Simulation summary

Within the learned potential PET-MAD, at its own relaxed structure and not DFT's, Bi2O3 (space group C2/c) is found to have a MLIP-relaxed volume of 18.03 A^3/atom, a formation energy from a machine learning potential at its own optimized geometries of -1.256 eV per atom and a machine-learned force field energy above the hull of competing phases at MLFF-optimised geometries of 28 meV per atom. Measurements on Bi2O3 (P-421c) find a volume of 16.91 Å³/atom (diffraction). Measurements on Bi2O3 (P21/c) find a formation enthalpy of -577 kJ/mol, or -1.196 eV/atom (298 K).

Within the learned potential PET-OMATPES, at its own relaxed structure and not DFT's, kagome FeSn (space group P6/mmm) is found to have a MLIP-relaxed volume of 18.39 A^3/atom, a formation energy from a machine learning potential at its own optimized geometries of 0.066 eV per atom and a machine-learned force field energy above the hull of competing phases at MLFF-optimised geometries of 66 meV per atom. Measurements on it find a volume of 18.15 Å³/atom (diffraction).